Simulation summary

- MgTmSn intermetallic (space group I4/mmm, #139): r2SCAN meta-GGA N(E) within ~0.2 eV of E<sub>F</sub> 1.236 states/eV per atom, degree of spin polarisation around E<sub>F</sub> -72.46 %, largest atomic spin magnetic moment 1.516 Bohr magnetons [experimental value: ordered moment 6.73 μB (for Tm, 2 K, neutron powder diffraction)]
- NaAlSi (sodium aluminum silicide) (space group P4/nmm, #129): LAK N(E) within ~0.4 eV of E<sub>F</sub> 0.094 states/eV per atom
- Cd<sub>2</sub>HgSeTe<sub>2</sub> (space group Cm, #8): r2SCAN meta-GGA electron effective mass m* 0.05 mₑ
- KZnSb (space group P-6m2), (11-20) surface, 9.0 Å film: DFT-LDA surface energy σ 0.6 J m⁻²
- Fr<sub>5</sub>HF<sub>4</sub> (space group I4/m, #87), (001) face, 9.2 Å slab: DFT (PBEsol) ionisation energy 3.2 eV
- GdCo3Ga2 (space group P6/mmm), neutral Ga vacancy, 36-atom cell, from the pure elements: MACE-MPA-0 (machine-learned potential) formation enthalpy 2.6 eV
- NbNi<sub>2</sub>Zn<sub>3</sub> intermetallic (space group P4/mmm, #123), Mn atom occupying a Ni lattice site (Mn<sub>Ni</sub>), on 1 of 8 sublattice sites: MACE-MPA-0 (machine-learned potential) ΔE<sub>sub</sub> 0.7 eV
- GeSb4S7 (space group P-3m1), Cu substituting for Ge, 1 in 4: r2SCAN+rVV10 unit cell dimension a 3.865 Å, unit-cell parameter c 21.50 Å, avg. dopant–NN distance (6 neighbors) 2.583 Å, ΔV<sub>atom</sub>/V<sub>atom</sub> -1.214 %
- LiMgInO<sub>3</sub> (lithium magnesium indium oxide) (space group Imm2, #44), (010) face, 6.4 Å slab: HSE06 hybrid DFT electron affinity (EA) 2.5 eV
- YCu<sub>6</sub>O<sub>8</sub> (yttrium copper oxide) (space group Fm-3m, #225): r2SCAN meta-GGA N(E) within ~0.4 eV of E<sub>F</sub> 0.431 states/eV per atom
- Ti<sub>2</sub>Nb<sub>3</sub>Ru<sub>5</sub> intermetallic (space group C2/m, #12), (100) face, 19.4 Å slab: r2SCAN meta-GGA electron work function 4.0 eV
- MgPtIn intermetallic (space group I4mm, #107), (110) face, 14.7 Å slab: WC N(E) within ~0.2 eV of E<sub>F</sub> 0.364 states/eV per atom
- Ag<sub>2</sub>TlInS<sub>4</sub> (silver thallium indium sulfide) (space group I-4, #82): r2SCAN meta-GGA elastic-constant Debye temperature T<sub>D</sub> 182.7 K
- Ca<sub>3</sub>SbBr<sub>3</sub> (space group Pm-3m, #221), neutral interstitial Sb (Sb<sub>i</sub>), 28-atom simulation cell: r2SCAN meta-GGA net spin magnetization integrated over the cell 1 Bohr magnetons, largest atomic spin magnetic moment 0.277 Bohr magnetons
- NbCo<sub>2</sub>Al<sub>3</sub> intermetallic (space group P4/mmm, #123), (110) face, 6.0 Å slab: HSE06 hybrid DFT (remark: doubtful: it includes the strain energy of another functional's geometry) surface energy σ 2.4 J m⁻²
- ScHfZn<sub>2</sub> intermetallic (space group P4/mmm, #123), (110) face, 4.6 Å slab: r2SCAN meta-GGA surface energy σ 1.7 J m⁻²
- BaCa<sub>2</sub>MgSnSiO<sub>8</sub> (space group P3, #143): r2SCAN meta-GGA (remark: doubtful: the cell and its end members may not have kept one structure) mixing energy relative to BaCa<sub>2</sub>MgSi<sub>2</sub>O<sub>8</sub> and BaCa<sub>2</sub>MgSn<sub>2</sub>O<sub>8</sub> in the P-3 structure 30.08 meV per atom
- KAuBr3, (100) film, about 11 Å thick (on the ordered crystal's own axes), with Cl for the outermost Br: MS0 electron affinity (EA) 4.8 eV
- Cs<sub>3</sub>RbC<sub>4</sub>O<sub>4</sub> (space group Amm2, #38): DFT (PBEsol) cell volume per atom 20 Å^3/atom
- In<sub>3</sub>AlP<sub>2</sub>As<sub>2</sub> (space group Amm2, #38), N atom occupying an As lattice site (N<sub>As</sub>), on 1 of 8 sublattice sites: optB88-vdW (remark: doubtful: it includes the strain energy of another functional's geometry) ΔE<sub>sub</sub> 0.6 eV
- VCr<sub>4</sub>Ir<sub>5</sub> intermetallic (space group P4/mmm, #123), Co atom occupying an Ir lattice site (Co<sub>Ir</sub>) (site 3 of 3), dopant: Co, 10%: r2SCAN meta-GGA N(E) within ~0.4 eV of E<sub>F</sub> 0.954 states/eV per atom
- MgHgZn2Te4 (space group P3m1), (11-20) surface, 8.8 Å film: HSE06 hybrid DFT electron affinity (EA) 3.4 eV
- Y<sub>2</sub>Pt<sub>4</sub>NiGa<sub>3</sub> intermetallic (space group C222, #21), Si atom occupying a Ga lattice site (Si<sub>Ga</sub>) (8-fold site), on 1 of 9 sublattice sites: HSE06 hybrid DFT N(E) within ~0.4 eV of E<sub>F</sub> 0.400 states/eV per atom
- GaAl<sub>2</sub>N<sub>2</sub>P (space group P3m1, #156), (11-20) face, 8.3 Å slab: HSE06 hybrid DFT ionisation energy 5.1 eV